Simulation summary

At the r2SCAN+rVV10 level, Na8I3Br4 in C2/m shows an avg. Bader charge (Na) of 0.86 e, an avg. Bader charge (I) of -0.90 e and an avg. Bader charge (Br) of -0.91 e. According to r2SCAN+U, CrBaSbO6 in P312, trigonal has a K/μ of 2.53, a longitudinal wave velocity of 5.36 km s⁻¹, a transverse elastic wave velocity vt of 2.73 km s⁻¹, a mean sound velocity vm of 3.05 km s⁻¹, a θD of 371 K and a κph,min of 1.0 W/(m·K). According to r2SCAN+rVV10, TbCe3Rb4S8 in R-3m, rhombohedral has a CBM effective mass of 1.10 mₑ. In experiments on Na3La9O27B8 (P-62m), the volume is 12.73 Å³/atom (diffraction). According to r2SCAN meta-GGA, Na3La9O27B8 in P-62m, hexagonal has an average volume per atom of 12.7 Å^3/atom.